crystal	space group	case	method	remark	result	expt.
MnW₃	#65	-	r²SCAN	-	net spin moment 0.58 μB/atom	-
ordered Sr₀.₇₅Ca₀.₂₅Cl₂	#221	-	GW (G0W0@r2SCAN)	-	calculated band gap 7.57 eV	-
Sn₃Ge₈Si	#156	-	MACE-MPA-0 (machine-learned potential)	-	volume per atom 26.0 Å^3/atom	-
AlIn₆Sb₇	#119	-	HSE	-	calculated Eg^dir 0.527 eV	-
ordered In₀.₅Al₀.₅S	#62	-	r²SCAN	-	calculated Eg^dir 1.641 eV	-
As2SnSe5	P1	-	optB88-vdW	-	hole conductivity effective mass (directional harmonic mean) 0.984 m_e	-
Au₂Mo₃Ta	#38	-	EAM (force field)	doubtful: it relaxed to a cell whose proportions differ from the given one's by over 8%	shear modulus (VRH average) 55.08 GPa; isotropic Young's modulus in the Voigt–Reuss–Hill (VRH) scheme 150.3 GPa; highest phonon frequency at q = 0 for the cell used in the calculation 225.7 cm⁻¹; ν_VRH 0.365; longitudinal wave velocity of the polycrystalline aggregate 4.261 km/s; speed of sound (shear waves, polycrystal) 1.967 km/s	-
Ir₄SbAs₃Se₄	#146	-	GGA-PBEsol	-	formation energy per atom -0.51 eV/atom	-
AuFrSe	#63	-	r²SCAN	-	frequency of the lowest Γ-point optical mode (negative values denote imaginary frequencies) 18.99 cm⁻¹; mean electronic dielectric constant ε∞ 4.380; long-wavelength index of refraction (isotropic average) 2.093	-
Ca2SiO4	Pbam	-	AM05	-	volume per atom 11.1 Å^3/atom	Ca2SiO4 (P21/c): volume 12.33 Å³/atom (diffraction)
InGa2Al3As6	P3m1	+4.5% biaxial strain in the (0001) plane	r2SCAN+D3(BJ)-ATM	-	calculated band gap 0.53 eV	-
ZnLaSi	#47	-	r2SCAN+D3(BJ)	-	DOS near EF (about ±0.2 eV) 0.589 states/eV per atom	-
rocksalt germanium monosulfide	-	-	HSE	-	calculated band gap 0.00 eV	GeS (orthorhombic): band gap 1.6 eV (indirect)
ZnBe₃Se₄	#215	+0.5% equibiaxial strain in (110)	r2SCAN+D4	-	volume per atom 18.5 Å^3/atom	-
ordered Sr₂Zn₀.₅Cd₀.₅Bi₂	#8	+3.6% equibiaxial strain in (001)	r²SCAN	-	energy relative to the unstrained structure 15.96 meV/atom; average in-plane stress (tensile positive) 2.017 GPa	-
ScIn2AlN4	Amm2	-	GGA-PBEsol	-	εs 11.8	-